Computed values

Compound & Space group & Case & Theory & Remark & Result & measured \\
\hline
C$_{22}$H$_{14}$N$_{2}$ & P2$_{1}$/c, #14 & - & r2SCAN+D3(BJ) & - & effective mass of electrons 1.48 m_0 & - \\
B$_{4}$AlP$_{3}$Sb$_{2}$ & Imm2, #44 & - & LDA & - & density of electronic states g(E) within roughly 0.2 eV on either side of the Fermi level 0.156 states/eV per atom & - \\
W$_{2}$RuNi$_{2}$Si$_{4}$ & P3m1, #156 & - & r2SCAN & - & formation energy from the elements -0.08 eV/atom & - \\
Cr3S4 & R-3 & - & mBEEF & - & average volume per atom 16.2 Å³/atom & Cr3S4 (C2/m): volume 15.71 Å³/atom (diffraction) \\
rokühnite (H$_{4}$FeO$_{2}$Cl$_{2}$) & - & - & r2SCAN & - & largest on-site spin moment 3.630 μ_B & - \\
ordered Ge$_{1.5}$Si$_{0.5}$C & Cm, #8 & under 2.5 GPa pressure & PBEsol & - & average volume per atom 14.4 Å³/atom & - \\
Ta3Pb & I-42m & -3% biaxial strain in the (110) plane & r2SCAN & - & lattice parameter a 10.66 Å; lattice constant c 5.530 Å; volumetric mass density 15.90 g/cc; average nearest-neighbour interatomic distance 2.769 Å; minimum first-shell coordination distance d$_{min}$ of Ta 2.656 Å; longest Ta–X distance (X = first-shell neighbor) 3.230 Å & - \\
Sr2NiWO6 & I4/m & -1% uniaxial strain along [001] & r2SCAN & - & magnetic moment per atom 0.20 Bohr magnetons per atom & - \\
Co$_{6}$BGa$_{2}$ & P$\bar{6}$2m, #189 & FM state & PBEsol & - & density of electronic states g(E) within roughly 0.2 eV on either side of the Fermi level 1.298 states/eV per atom; spin polarization near E$_{F}$ -58.69 %; largest on-site spin moment 1.099 μ_B & - \\
selenium trioxide & P$\bar{4}$2$_{1}$c, #114 & under 2 GPa pressure & r2SCAN+D3(BJ) & doubtful & directional harmonic mean hole mass ⟨1/m$_{h}$*⟩⁻¹ 6.619 m_0 & - \\
Mg$_{6}$Pt$_{2}$Ag & P$\bar{3}$m1, #164 & - & HSE12s & - & density of electronic states g(E) within roughly 0.2 eV on either side of the Fermi level 0.307 states/eV per atom & - \\
infinite-layer LaNiO$_{2}$ & - & +0.8% [001] uniaxial strain & HISS & - & magnetic moment per atom 0.25 Bohr magnetons per atom & - \\